At the GGA-PBEsol level, KAuF4 (I4/mcm) shows a bulk modulus of 24 GPa.
At the GGA-PBEsol level, Cd4S3Se (P-43m) shows a volume of 25.6 Å³ per atom.
As measured, AlSb (zincblende, F-43m) has a hole mass of 0.4 m_e (300 K). At the GGA-PBE level, wurtzite AlSb shows a hole mass (harmonic mean over directions) of 0.194 m_e.
At the GGA-PBE level, marcasite-type OsP2 (Pnnm) shows an electron effective mass of 0.84 electron masses.
At the GGA-PBEsol level, Hf2CuAl (P4/mmm) (at the lattice parameters of Ti2CuAl) (remark: doubtful) shows a Drude plasma energy (along c) of 3.639 eV and a resistivity times mean free path, ρλ (along c) of 24.10 10⁻¹⁶ Ω m².
In experiments on C (P63/mmc), the volume is 5.56 Å³/atom (diffraction). According to revTPSS, lonsdaleite (C) (P6_3/mmc) has a volume of 5.7 Å³ per atom.
At the GGA-PBEsol level, L12 ScAl3 (under 10 GPa pressure) shows a lowest optical phonon at the zone centre (negative if imaginary) of 278.7 cm⁻¹, an electron-phonon coupling constant λ of 0.158 and an electrons' mean free path at 300 K of 29.33 nm.
In the lab, unstrained AlAs (F-43m) shows a volume of 22.67 Å³/atom (diffraction). At the r²SCAN level, zinc blende AlAs (+0.5% [001] uniaxial strain) shows a volume of 22.9 Å³ per atom.
At the r²SCAN level, Pt2Si3 (P-3m1) shows a density of states within about 0.2 eV of the Fermi level of 0.416 states/eV per atom, a Drude plasma energy (mean over directions) of 7.231 eV, a Drude plasma energy (in the basal plane) of 7.646 eV, a Drude plasma energy (along c) of 6.317 eV, a resistivity times mean free path, ρλ (mean over directions) of 8.824 10⁻¹⁶ Ω m² and a resistivity times mean free path, ρλ (in the basal plane) of 8.141 10⁻¹⁶ Ω m².
Experimentally, NaInSe2 (R-3m) at ambient pressure has a volume of 23.79 Å³/atom (diffraction). At the PBE+D3 level, NaInSe2 (R-3m) (under 2 GPa pressure) shows a volume of 22.9 Å³ per atom.
According to GGA-PBEsol, Hf2MgB6 (R-3m) has a density of 8.493 g/cm³, a mean distance to the nearest neighbour of 2.023 Å, a lattice constant a of 5.389 Å, a lattice constant c of 10.40 Å, a mean distance from Mg to its 12 nearest neighbours of 2.498 Å and a mean distance from Hf to its 12 nearest neighbours of 2.496 Å.
At the GGA-PBEsol level, AlBAs2 (R3m) (biaxially strained by -2.25% in the (0001) plane, cell otherwise fixed) shows a mean distance to the nearest neighbour of 2.156 Å, a shortest distance from B to its first shell of neighbours of 2.060 Å and a longest distance from B to its first shell of neighbours of 2.173 Å.
According to GGA-PBEsol, YAuO2 (P6_3/mmc) has a lowest optical phonon at the zone centre (negative if imaginary) of 27.35 cm⁻¹.
According to LDA, GaBPSb (P3m1) has a hole mass (harmonic mean over directions) of 0.240 m_e.
In the lab, SrSe (Fm-3m) at ambient pressure shows a volume of 30.23 Å³/atom (diffraction). According to GGA-PBE, rock salt SrSe (under 8 GPa pressure) has a volume of 27.1 Å³ per atom.
According to rigid-ion Morse (force field), ordered Mg0.5Zn0.5O (R-3m) has a lowest optical phonon at the zone centre (negative if imaginary) of 195.9 cm⁻¹.